Simulation summary

Crystal	Space group	Theory	Result	experiment
KB2H7	Pca21	r2SCAN	enthalpy of formation -0.3 eV per atom	-
tetragonal NbLaKCsO₅	P4/nmm	r2SCAN	theoretical direct band gap 4.43 eV	-
orthorhombic MnCrCl₄ (manganese chromium chloride)	Fdd2	r2SCAN+U	total magnetic moment per atom 0.7 μB per atom	-
Sc2FeB2	P4/nmm	r2SCAN	density ρ 4.08 g cm⁻³; energy relative to the most stable decomposition products 552 meV/atom; cohesive energy E_c 5.06 eV per atom; DOS at E_F 0.61 per eV per atom	-
tetragonal Hf₅CoSi₄ (hafnium cobalt silicide)	P4/mnc	r2SCAN	volume per atom 17 Å³/atom	-
monoclinic KLi₂Be₃P₃ (potassium lithium beryllium phosphide)	P2₁/m	r2SCAN	total magnetic moment per atom 0.0 μB per atom	-
monoclinic Cu₂VO₇P	Cm	r2SCAN	energy relative to the most stable decomposition products 7 meV/atom	-
monoclinic potassium hexabromotitanate	P2₁/c	HSE06	theoretical bandgap energy 2.8 eV	-
cubic cobalt dioxide	Fd-3m	r2SCAN+U	density ρ 4.91 g cm⁻³	-
monoclinic TlAg₃O₃ (thallium silver oxide)	C2/c	r2SCAN	enthalpy of formation -0.4 eV per atom	-
SrGd2Al2O7	I4/mmm	PBE	theoretical bandgap energy 3.0 eV	-
triclinic calcium carbonate	P-1	r2SCAN	incompressibility 64 GPa	CaCO3 (calcite, R-3c): bulk modulus = 70.2 GPa (isotropic average, wave velocity)
rhombohedral potassium metavanadate	R-3	r2SCAN	theoretical direct band gap 3.72 eV	KVO3 (Pbcm): band gap = 3.1 eV (powder, 295 K, diffuse reflectance)
triclinic NaCrTcO₄ (sodium chromium technetium oxide)	P1	r2SCAN+U	density ρ 4.60 g cm⁻³; energy relative to the most stable decomposition products 15 meV/atom	-
tetragonal CaFeSi (calcium iron silicide)	P4/nmm	PBE	density ρ 3.66 g cm⁻³; energy relative to the most stable decomposition products 9 meV/atom; cohesive energy E_c 4.21 eV per atom; DOS at E_F 0.50 per eV per atom	-
triclinic Pt₂C₂O₂Cl₃	P-1	r2SCAN+D4	enthalpy of formation -0.7 eV per atom	-
tetragonal GdLa₃O₄Cl₄	P4mm	r2SCAN+D3	maximum atomic magnetic moment μ_max 6.86 μB; spontaneous magnetization 0.36 T; energy of the lowest non-ferromagnetic order relative to the ferromagnetic state 0.0 meV per magnetic atom	-
CsNbB2O6	Pmn21	HSE06	theoretical direct band gap 5.02 eV	-
trigonal BiKSiO₅	P321	r2SCAN	volume per atom 14 Å³/atom	-
tetragonal MnAl₂ intermetallic	I4/mmm	r2SCAN	density ρ 4.19 g cm⁻³; DOS at E_F 0.352 per eV per atom	-
rhombohedral Cs₂KLaCl₆ (cesium potassium lanthanum chloride)	R-3	r2SCAN0	volume per atom 37 Å³/atom	-
cubic calcium hexafluorotitanate	Fm-3m	PBE	volume per atom 18 Å³/atom	CaTiF6 (R-3m): volume = 16.99 Å³/atom (diffraction)
orthorhombic CrMnNi₂KF₁₂	Pmm2	r2SCAN+U	theoretical direct band gap 0.44 eV	-
tetragonal strontium hydroxyfluoride	P4/nmm	r2SCAN+rVV10	volume per atom 12 Å³/atom	-